compound; symmetry; system; theory; work function [eV]; experimental value
hexagonal SrNi₂Si; P6₃/mmc, hexagonal; (0001)-oriented surface, no spin; r2SCAN+rVV10; 2.52; -
hexagonal W₅N₆; P6₃/mcm, hexagonal; (11-22)-oriented surface; r2SCAN+rVV10; 4.54; -
cubic LiB₆; Pm-3m, cubic; (211)-oriented surface; r²SCAN; 4.95; -
hexagonal LaCuSi; P6₃/mmc, hexagonal; (10-13)-oriented surface; GGA-PBEsol; 2.87; -
Sc2Zr2Co2In5; P2/m; (10-1) surface; r²SCAN; 4.44; -
tetragonal FePd₄; I4/m, tetragonal; (231)-oriented surface; r²SCAN; 4.71; -
orthorhombic LaRhGa₄; Cmcm, orthorhombic; (010)-oriented surface; r²SCAN; 4.17; -
tetragonal CaAg₂Si₂; I4/mmm, tetragonal; (112)-oriented surface; r²SCAN; 4.23; -
Pr12Ni6Zn; Im-3; (100) surface, no spin; r²SCAN; 2.93; -
Nb; Im-3m; (310) surface; r²SCAN; 3.69; work function = 4.18 eV ((310) face)
tetragonal Tm₂CdGe₂; P4/mbm, tetragonal; (110)-oriented surface; r²SCAN; 3.82; -
monoclinic Th₂CI₃; C2/m, monoclinic; (40-1)-oriented surface; r²SCAN; 3.64; -
tetragonal TiSb₂; I4/mcm, tetragonal; (110)-oriented surface; r²SCAN; 4.97; -
tetragonal MnAu₂; I4/mmm, tetragonal; (112)-oriented surface; r²SCAN; 4.33; -
ZrPdSb; Pnma; (013) surface; r²SCAN; 3.99; -
monoclinic Sb₃Se₂; C2/m, monoclinic; (100)-oriented surface; r2SCAN+rVV10; 4.68; -